{"formula": "TaNb2C3", "sg": "I4/mmm", "case": "(001) surface, 20.2 Å film", "xc": "DFT (PBEsol)", "remark": "doubtful: it includes the strain energy of another functional's geometry", "E_surf [J/m²]": 1.77}
{"formula": "ordered W₀.₅Mo₀.₅O₃", "sg": "P4mm", "case": "neutral Moᵢ, under -1.5% of biaxial strain in the (001) plane, 32-atom cell, from the pure elements", "xc": "DFT (PBE)", "ΔEf [eV]": 1.97}
{"formula": "ditantalum pentoxide", "sg": "Cmmm", "case": "(110)-oriented surface, 3.7 Å film", "xc": "DFT (PBE)", "E_surf [J/m²]": 0.54}
{"formula": "Nb₃WO₈", "sg": "C222", "xc": "revPBE", "cell volume per atom [Å³/atom]": 11.9}
{"formula": "ordered Ge₀.₇₅Si₀.₂₅", "sg": "R3m", "case": "Sb_Ge (next to 1 Ge and 3 Si), 1 in 21", "xc": "DFT-LDA", "remark": "doubtful", "substitution energy [eV]": 0.98}
{"formula": "MoSeTe", "sg": "P3̄m1", "case": "atomically thin sheet, 3 layers", "xc": "vdW-DF-cx", "cleaving energy [J/m²]": 0.42}
{"formula": "strontium", "sg": "Fm3̄m", "case": "(001)-oriented surface, 15.0 Å film", "xc": "DFT (PBE)", "avg. NN distance rNN [angstrom]": 4.228, "distance between the top and bottom atomic planes of the slab [angstrom]": 12.02, "minimum interatomic distance [angstrom]": 4.221}
{"formula": "palladium ditelluride", "sg": "P3̄m1", "case": "(101̄0)-oriented surface, 17.7 Å film", "xc": "DFT (PBE)", "E_surf [J/m²]": 0.38}
{"formula": "ordered Na₀.₅Li₀.₅YO₂", "sg": "P2₁", "case": "neutral Na_Y (site 2 of 2), 32-atom cell, from the pure elements", "xc": "SevenNet-l3i5 (machine-learned potential)", "ΔEf [eV]": 8.33}
{"formula": "Ni₃Fe", "case": "(111)-oriented slab, about 8 Å thick, with Pd for the outermost Ni", "xc": "DFT (PBE)", "remark": "doubtful", "spin polarization around the Fermi energy [%]": -47.36}
{"formula": "HfZrP2Cl2", "sg": "Pm", "case": "sheet, 1 layer", "xc": "DFT-LDA", "remark": "doubtful", "EA [eV]": 4.79}
{"formula": "ordered Zr₀.₅Ti₀.₅Si", "sg": "Pmc2₁", "xc": "DFT (PBE)", "average DOS within approximately ±0.4 eV of the Fermi level [states/eV per atom]": 0.393}
{"formula": "B₂NP", "sg": "P3m1", "case": "(112̄0)-oriented surface, 7.2 Å film", "xc": "PET-MAD-S 1.6 (machine-learned potential)", "E_surf [J/m²]": 0.12}
{"formula": "lautite (CuAsS)", "xc": "DFT-LDA", "cell volume per atom [Å³/atom]": 18.4, "experimental value": "volume 19.35 Å³/atom (298 K, diffraction)"}
{"formula": "ordered Ta₀.₃₇₅Nb₀.₆₂₅", "sg": "Pmmm", "xc": "DFT-LDA", "average DOS within approximately ±0.4 eV of the Fermi level [states/eV per atom]": 1.344}
{"formula": "calcium molybdenum oxide", "sg": "I4₁/a", "case": "(001)-oriented surface, 11.1 Å film", "xc": "DFT-LDA", "E_surf [J/m²]": 0.65}